{"formula": "Pb2SnSe3", "sg": "Cmmm", "xc": "r2SCAN", "theoretical band gap [eV]": 0.00, "lab value": "Pb2SnSe3 (alloy, Fm-3m): band gap 0.1 eV (film, doped, 2 K, infrared Landau-level magneto-spectroscopy)"}
{"formula": "trigonal AlSbO4", "sg": "P3_121", "xc": "HSE06@PBE", "theoretical band gap [eV]": 4.44}
{"formula": "CaCu2O4", "sg": "I41/a", "xc": "LDA", "theoretical band gap [eV]": 0.60}
{"formula": "GeSi3", "sg": "P3m1", "case": "+1.5% biaxial strain in the (0001) plane", "xc": "GFN1-xTB (tight binding)", "theoretical band gap [eV]": 0.39}
{"formula": "tetragonal LiCu2", "sg": "I4/mmm", "xc": "r2SCAN", "theoretical band gap [eV]": 0.00}
{"formula": "tetragonal Sr3FeWO7", "sg": "I4mm", "case": "applied [001]–[110] shear of +1.8%", "xc": "PBE", "theoretical band gap [eV]": 0.00}
{"formula": "orthorhombic TiSi3O8", "sg": "Cmmm", "xc": "PBEsol", "theoretical band gap [eV]": 1.71}
{"formula": "tetragonal CoNiSi4", "sg": "P4/mmm", "case": "+1.5% (001) biaxial strain", "xc": "WC", "theoretical band gap [eV]": 0.00}
{"formula": "hexagonal Co2RhNiP2", "sg": "P-62m", "xc": "vdW-DF-cx", "theoretical band gap [eV]": 0.00}
{"formula": "orthorhombic ordered Ta0.25Nb0.75C", "sg": "Pmmm", "xc": "PBE", "theoretical band gap [eV]": 0.00}
{"formula": "orthorhombic MgSc2V2Cd", "sg": "Cmmm", "case": "+0.8% (001) biaxial strain", "xc": "PBEsol", "theoretical band gap [eV]": 0.00}
{"formula": "rhombohedral Li4AuCuSb2", "sg": "R3m", "case": "+1% (0001) biaxial strain", "xc": "PBE0", "theoretical band gap [eV]": 1.13}
{"formula": "trigonal Li2MnN2", "sg": "P-3m1", "xc": "HSE06", "theoretical band gap [eV]": 2.15}
{"formula": "tetragonal ordered Ga0.5Al0.5N", "sg": "P4/mmm", "case": "+0.8% (001) biaxial strain", "xc": "WC", "theoretical band gap [eV]": 0.88}
{"formula": "GaN", "case": "+3% (11-20) biaxial strain", "xc": "HSE06@PBE", "theoretical band gap [eV]": 2.35, "lab value": "unstrained GaN (2H, P63mc): band gap 3.4 eV"}
{"formula": "monoclinic Ga3AsP2O12", "sg": "C2", "xc": "HSE06@PBE", "theoretical band gap [eV]": 5.82}
{"formula": "monoclinic ordered Sn0.25Ge0.75O2", "sg": "C2/m", "xc": "optB86b-vdW+U", "theoretical band gap [eV]": 0.95}
{"formula": "orthorhombic Ba3Ti2O7", "sg": "Fmm2", "xc": "HSE06", "theoretical band gap [eV]": 3.59}
{"formula": "trigonal Sn3STe2", "sg": "P-3m1", "case": "ε_[0001] = -1%, uniaxial", "xc": "PBEsol", "theoretical band gap [eV]": 0.00}
{"formula": "rhombohedral AlGaO3", "sg": "R3c", "case": "(0001)-plane biaxial strain: +3.6%, cell clamped out of plane", "xc": "PBE0", "theoretical band gap [eV]": 5.91, "lab value": "AlGaO3 (alloy, R-3c): band gap 6.45 eV (film, XPS energy-loss onset)"}
{"formula": "orthorhombic ordered Sn0.5Si0.5O2", "sg": "Cmmm", "xc": "GW (G0W0 from PBEsol)", "theoretical band gap [eV]": 4.17}
{"formula": "rhombohedral BiCu3S3", "sg": "R-3", "case": "(0001)-plane biaxial strain: +1.6%, cell clamped out of plane", "xc": "PBEsol", "theoretical band gap [eV]": 0.50, "lab value": "unstrained BiCu3S3 (P212121): optical gap 1.45 eV (approximate value)"}
{"formula": "wurtzite MgTe", "sg": "P63mc", "xc": "RPBE", "theoretical band gap [eV]": 2.55, "lab value": "band gap 3.49 eV (β, wurtzite, direct)"}
{"formula": "tetragonal CdSnO2", "sg": "P4mm", "xc": "HSE06@PBE", "theoretical band gap [eV]": 1.19}
{"formula": "orthorhombic ordered Ge0.0625Si0.9375", "sg": "Amm2", "case": "+1.5% (010) biaxial strain", "xc": "PBEsol", "theoretical band gap [eV]": 0.37}
{"formula": "rhombohedral LuAlO3", "sg": "R3c", "case": "constrained to the InAlO3 lattice", "xc": "HSE06@PBE", "theoretical band gap [eV]": 6.93}
{"formula": "monoclinic ordered WS0.75Se1.25", "sg": "Cm", "case": "+0.75% (100) biaxial strain", "xc": "HSE06@PBE", "theoretical band gap [eV]": 1.22}
{"formula": "monoclinic HfO2", "sg": "P2_1/c", "case": "uniaxial ε_[100] = +3%, ε_⊥ = 0", "xc": "TPSS", "theoretical band gap [eV]": 3.99, "lab value": "unstrained HfO2 (monoclinic, P21/c): band gap 5.8 eV"}
{"formula": "monoclinic La5YO9", "sg": "Cm", "xc": "PBEsol0", "theoretical band gap [eV]": 6.02}
{"formula": "cubic MgCdGa4O8", "sg": "F-43m", "case": "-2% (001) biaxial strain", "xc": "HSE06@PBE", "theoretical band gap [eV]": 3.68}
{"formula": "hexagonal MoSeTe", "sg": "P-6m2", "case": "P-6m2 configuration, 7% heteroatomic pairs", "xc": "PBE0@PBE", "theoretical band gap [eV]": 1.34}
{"formula": "B2 PdCu", "xc": "rVV10", "theoretical band gap [eV]": 0.00, "lab value": "band gap 0 eV (metallic, no gap)"}